Simulation summary

Calculations on monoclinic Ge3SiC in Cm with PET-OMat-S (machine-learned potential) yield a bulk modulus of 90 GPa.
Calculations on the (001) surface plane of monoclinic ReCoSi2 in P21 (thickness t = 14.0 Å) with DFT (PBE) yield a near-Fermi-level density of states (DOS, window half-width ≈ 0.2 eV) of 0.597 states/eV per atom.
With PET-OMat-S (machine-learned potential), we obtain for neutral antisite S on the W sublattice (S_W) (site 1 of 2) in orthorhombic W2MoVS8 in Pmm2 (pure-element reservoirs, 24-atom supercell) (remark: doubtful: it includes the strain energy of another functional's geometry) a ΔE_f of 5.86 eV.
Calculations on monoclinic InGa2AlSb4 in Cm with SevenNet-l3i5 (machine-learned potential) yield a θ_D^el of 189.1 K.
With BLYP, we obtain for AlN (remark: doubtful: it includes the strain energy of another functional's geometry) a formation energy of -1.73 eV/atom. As measured, it has a formation enthalpy of -75.6 kcal/mol (hexagonal, 298 K).
With r2SCAN meta-GGA, we obtain for the (100) surface plane of orthorhombic perovskite CaMnO3 (thickness t = 5.4 Å) (remark: not the ground state) a net magnetization of 0.60 μB per atom.
Calculations on a neutral Si vacancy (V_Si) (4-fold site) in tetragonal ZrCuSi2 in P4/nmm (32-atom supercell) with DFT (PBEsol) yield an average outward displacement of the defect's nearest neighbors of -0.074 Å and a maximum host-atom displacement Δr_max of 0.074 Å.
Calculations on ThCr2Si2-type LaPd2As2 with r2SCAN meta-GGA yield a near-Fermi-level density of states (DOS, window half-width ≈ 0.4 eV) of 0.310 states/eV per atom.
Calculations on orthorhombic Hf4ZrN5 in Immm with DFT (PBE) yield a formation energy of -1.76 eV/atom.
With DFT (PBEsol), we obtain for the (0001) surface plane of ilmenite-type ZnSnO3 (thickness t = 14.3 Å) a computed minimum vertical band gap of 1.591 eV. Measurements on bulk ZnSnO3 (R-3) find an optical gap of 3.7 eV (at an unstated temperature, by optical absorption).
With DFT (PBE), we obtain for a neutral N vacancy (V_N) (next to 4 Nb and 2 Ti) in tetragonal Ti3NbN4 in P4/mmm (32-atom supercell) a near-Fermi-level density of states (DOS, window half-width ≈ 0.4 eV) of 0.444 states/eV per atom.
Calculations on the (010) surface plane of orthorhombic PdS2 in Pbca (thickness t = 5.6 Å) with DFT-LDA yield an E_vac − E_CBM of 5.11 eV.
Calculations on the (001) surface of NaBiSe2 in Fd-3m (6.0 Å film) with HSE06@PBE yield a computed minimum vertical band gap of 2.305 eV.
Calculations on the (001) surface plane of α-cristobalite SiO2 in P41212 (thickness t = 5.2 Å) with DFT (PBE) (remark: doubtful: it includes the strain energy of another functional's geometry) yield a specific surface energy of 1.97 J/m². As measured, SiO2 (amorphous) has a mean surface energy of 0.259 J/m² (296 K, heat of solution).
Calculations on a neutral F vacancy (V_F) in a sheet of SrBiTe2F (pure-element reservoirs, 20-atom supercell) with DFT (PBEsol) (remark: doubtful: the k-mesh, or the interpolation on it, may be too coarse) yield a ΔE_f of 5.71 eV.
With SevenNet-l3i5 (machine-learned potential), we obtain for a Cr atom occupying a Mo lattice site (Cr_Mo) in tetragonal W3Mo2 in I4/mmm (1 in every 10 substituted) a substitution energy of 0.34 eV.
Calculations on the (11-20) surface plane of rhombohedral CdMnSSe in R3m (thickness t = 3.8 Å) with DFT (PBEsol) (remark: not the ground state) yield a highest spin moment of any atom of 4.107 Bohr magnetons.
Calculations on the (010) surface plane of orthorhombic Ta2O5 in Pmmn (thickness t = 13.0 Å) with HSE06@PBE yield a computed minimum vertical band gap of 3.813 eV. Experiment gives bulk Ta2O5 (Amm2) a band gap of 4.0 eV (powder, diffuse reflectance).
With HSEsol, we obtain for the (10-10) surface of 2H-SiC in P63mc (8.0 Å film, hydrogen-capped) a computed minimum vertical band gap of 4.126 eV. Experiment gives bulk SiC (3C, F-43m) a smallest direct gap of 6.0 eV (298 K).
Calculations on a neutral interstitial H atom (H_i) in rutile SnO2 (supercell of 24 atoms, under tin-rich conditions) with PET-OMat-S (machine-learned potential) yield a ΔE_f of 0.23 eV.
With HSE03, we obtain for the (100) surface plane of orthorhombic Ga3PAs2 in Imm2 (thickness t = 3.9 Å) a computed minimum vertical band gap of 2.328 eV.
With HSE06 hybrid DFT, we obtain for a nanosheet of rhombohedral CdPSe3 in R-3 (number of layers: 1) a computed bandgap energy of 2.38 eV. In experiments on bulk CdPSe3 (R-3), the band gap is 2.29 eV.
Calculations on the (11-20) surface plane of trigonal SrSnMoO6 in P312 (thickness t = 10.7 Å) with DFT (PBEsol) yield a specific surface energy of 0.84 J/m².
With DFT (PBEsol), we obtain for an Al atom occupying a Zn lattice site (Al_Zn) in cubic Mg3ZnO4 in Pm-3m (1 in every 4 substituted) a substitution energy of -1.52 eV.
Calculations on a thin film exposing the (001) face of Mo2Fe (around 13 Å thick, {110} surface in the parent cubic setting) with optB86b-vdW yield a near-Fermi-level density of states (DOS, window half-width ≈ 0.2 eV) of 0.936 states/eV per atom, a spin polarisation near the Fermi level of 2.62 % and a highest spin moment of any atom of 2.172 Bohr magnetons.
Calculations on monoclinic MoIrCuAl6 in Cm with DFT (PBE) yield a near-Fermi-level density of states (DOS, window half-width ≈ 0.4 eV) of 0.438 states/eV per atom.
Calculations on rhombohedral CdCl2 in R-3m with r2SCAN+D3(BJ) yield an atomic volume of 24.7 Å^3/atom. When CdCl2 (R-3m) is measured, the volume is 24.94 Å³/atom (diffraction).
With SevenNet-l3i5 (machine-learned potential), we obtain for neutral antisite Sc on the Ba sublattice (Sc_Ba) in tetragonal Ba2ScTaO6 in P4/mmm (pure-element reservoirs, 30-atom supercell) a ΔE_f of 0.15 eV.
Calculations on tetragonal Rh2LiAuPb8 in P422 with PET-OMAD-S (machine-learned potential) yield a bulk modulus of 66 GPa.
With DFT (PBEsol), we obtain for the (100) surface of PdNiSi2 in Pmn21 (8.5 Å film) an avg. NN distance r_NN of 2.296 Å, a slab thickness between the outermost nuclei of 6.716 Å and a closest atom–atom distance of 2.213 Å.
With r2SCAN meta-GGA, we obtain for cubic Sn5Si3 in P-43m a bulk modulus of 57 GPa.
Calculations on a nanosheet of rhombohedral Sn3S2Se4 in R3 (number of layers: 1) with PBE+D3(BJ) yield a formation energy of -0.33 eV/atom.